DFT (r2SCAN) gives CaPtIn₂ (space group Cmcm) a V/N of 22.7 Å³ per atom.

hybrid DFT (HSE06) gives Tl2HgTe4 (space group I-4) a calculated direct gap E_g^dir of 0.42 eV.

DFT (r2SCAN) gives Ca₃La₂Ta₂N₆ (space group I4/mmm) a net spin moment of 0.00 μB per atom.

DFT (PBE) predicts that CsBa₂I₅ (space group Cmcm) (no spin) has a V/N of 66.2 Å³ per atom.

DFT (PBE) predicts that Zr₄CuHg₃ (space group I4/mmm) has a net spin moment of 0.00 μB per atom.

DFT (r2SCAN) gives Li2Mn5Ga3Al2 (space group P4/mmm) an incompressibility of 68 GPa.

r²SCAN+U+rVV10 gives BiI3-type ferric chloride a calculated direct gap E_g^dir of 2.22 eV.

DD-r²SCANH gives Mg₂TiO₄ (magnesium orthotitanate) (space group Pnma) a DD-r2SCANH minimum direct gap minus fundamental gap of 0.11 eV.

DFT (r2SCAN) predicts that Sr(N₃)₂ (strontium azide) (space group C2/c) has a crystal density of 2.71 g cm⁻³ and a cohesive energy per atom of 4.55 eV atom⁻¹. Experiment gives Sr(N3)2 (Fddd) a density of 2.73 g/cm³.

r²SCAN+rVV10 predicts that OsOCl₂ (space group Immm) has a V/N of 18.2 Å³ per atom.

DFT (r2SCAN) predicts that Ca₂LuF₇ (space group Aem2) has a calculated direct gap E_g^dir of 7.80 eV.

DFT (PBE) gives CoAl₂Si (space group P4₂/mnm) a V/N of 14.9 Å³ per atom.

DFT (r2SCAN) gives LaCrS₃ (space group Pnma) a crystal density of 4.64 g cm⁻³ and a cohesive energy per atom of 5.03 eV atom⁻¹. Experimentally, LaCrS3 (triclinic) has a density of 4.24 g/cm³ (single crystal, X-ray density).

r²SCANh gives titanium dioxide(B) (space group C2/m) a calculated direct gap E_g^dir of 4.17 eV, a crystal density of 3.70 g cm⁻³ and an E_hull (compound itself excluded from the hull) of 76 meV per atom. Experiment gives TiO2 (C2/m) a density of 3.73 g/cm³ (TiO2(B), monoclinic). Experiment gives TiO2 (anatase, I41/amd) a smallest direct gap of 3.98 eV (experiment quoted from earlier work).

DFT (r2SCAN) predicts that TiCuSiP (space group P4/nmm) has a crystal density of 5.20 g cm⁻³, an E_hull (compound itself excluded from the hull) of 70 meV per atom, a cohesive energy per atom of 4.77 eV atom⁻¹ and a density of states at the Fermi energy of 0.22 per eV per atom.

DFT (r2SCAN) gives Ba2AlRuO6 (space group P-3m1) a net spin moment of 0.00 μB per atom.

r²SCAN+U predicts that NaLi₂MoF₆ (space group R3) has a crystal density of 3.58 g cm⁻³ and an E_hull (compound itself excluded from the hull) of 28 meV per atom.

r²SCAN+rVV10 predicts that NaB(OH)4 (space group P212121) has a ΔH_f of -1.62 eV atom⁻¹. In experiments on NaB(OH)4 (P-1), the formation enthalpy is -378 kcal/mol (298 K).

r²SCAN+rVV10 gives Cs2Te3 (space group Cmc21) a net spin moment of 0.00 μB per atom.

HSEsol predicts that Cs₂GeBr₄ (space group I4/mmm) has a calculated direct gap E_g^dir of 1.59 eV, a crystal density of 4.15 g cm⁻³ and an E_hull (compound itself excluded from the hull) of 1 meV per atom.

r²SCAN+U predicts that NiCrF₅ (space group C2/c) has a ΔH_f of -2.65 eV atom⁻¹.

DFT (r2SCAN) gives Na2CuCoF6 (space group P21/c) a calculated direct gap E_g^dir of 0.39 eV.

DFT (r2SCAN) predicts that VMnB4 (space group P-6m2) has an incompressibility of 241 GPa.

DFT (r2SCAN) predicts that La6Co13Sn (space group I4/mcm) has a crystal density of 7.50 g cm⁻³, an E_hull (compound itself excluded from the hull) of 11 meV per atom, a cohesive energy per atom of 4.55 eV atom⁻¹ and a density of states at the Fermi energy of 0.62 per eV per atom.

r²SCAN+rVV10 gives Sr₂AsI₂ (space group C2/m) a net spin moment of 0.00 μB per atom.

DFT (PBE) predicts that TiWC₂ (space group R3̄m) has a ΔH_f of -0.42 eV atom⁻¹.

DFT (r2SCAN) predicts that LiGeBO₄ (space group I4̄) has a net spin moment of 0.00 μB per atom.

DFT (r2SCAN) predicts that Ba₂RhCuAs₂ (space group Pmmn) has a maximum local magnetic moment of 0.15 μB, a spontaneous magnetization of 0.02 T, an abs((N_↑ − N_↓)/(N_↑ + N_↓)) at E_F of 37 % and a ferromagnetic stabilization energy relative to the lowest competing magnetic order of 6 meV per magnetic atom.

r²SCAN+U gives Fe₄AlCr₃O₁₂ (space group R32) a ΔH_f of -2.16 eV atom⁻¹.

AFQMC on cohesion (against r²SCAN) gives LiBeSb (space group P63mc) an AFQMC correction to the cohesive energy of 0.07 eV atom⁻¹.

DFT (PBE) predicts that CuScF₆ (space group P2₁/c) has a V/N of 14.8 Å³ per atom.

hybrid DFT (HSE06) predicts that CuHg2Te2I (space group Cmc21) has a calculated direct gap E_g^dir of 1.00 eV.